DFT results

| Crystal | Space group | Functional | Remark | Calculated band gap Eg [eV] | experiment |
|---|---|---|---|---|---|
| Hg2Ge2O5 | C2 | DFT-HSE06 | - | 4.03 | - |
| OsSeS | P2₁3 | DFT-HSE06 | - | 0.62 | - |
| TiNa₂O₃ | C2/m | evGW0 | - | 5.94 | - |
| barium samarium tantalate (Ba₂SmTaO₆) | Pn3̄ | DFT-HSE06 | 4f levels left out | 4.96 | - |
| HfSiTe₄ | Cmc2₁ | r²SCAN+rVV10 | - | 0.54 | - |
| Th₃CaAs₄ | Pm3̄m | DFT-r2SCAN | - | 0.00 | - |
| SrCs₂I₄ | I4/mmm | DFT-HSE06 | - | 3.82 | - |
| TiNiSi-type LaPtSn | Pnma | DFT-r2SCAN | - | 0.00 | - |
| SrCaTi2O6 | Pbcm | r²SCAN+rVV10 | - | 2.74 | - |
| Swarts reagent (SbF₃) | C2/c | HSE06+D3 | - | 5.13 | SbF3 (Ama2): optical gap = 4.3 eV (UV-vis-NIR absorption edge) |
| RaSn(BO3)2 | R-3 | DD-r²SCANH with spin-orbit coupling | - | 7.46 | - |
| LiNa₂I₅ | P3̄m1 | r²SCAN+rVV10 | - | 1.51 | - |